First-principles data

| crystal | symmetry | lab value | functional | computed bandgap [eV] |
|---|---|---|---|---|
| Bi2CdS3Cl2 | C2/m | - | HSE06 | 1.71 |
| ThNF | P-3m1 | ThNF (R-3m): band gap = 3.0 eV (approximate experimental value) | r2SCAN+rVV10 | 2.55 |
| M'-LuTaO4 | - | - | HSE06 | 5.79 |
| LiCdBS3 | P1 | - | r2SCAN | 3.12 |
| Cs2Sr(N3)4 | Cmcm | - | HSE06 | 5.21 |
| Rb2AuICl6 | Cmmm | - | HSE06 | 1.28 |
| Mg2NCl | R-3m | - | HSE06 | 3.71 |
| Na3Ga3S4 | C2/m | - | DD-RSH-CAM with spin-orbit coupling | 2.46 |
| scheelite-type LiBiF4 | - | - | r2SCAN | 5.41 |
| MgGa2Ge2O8 | P21/c | - | HSE06 | 4.95 |
| NaGe | P4/mmm | - | r2SCAN | 0.00 |
| K2TeBr2Cl4 | I4/m | - | r2SCAN+rVV10 | 2.50 |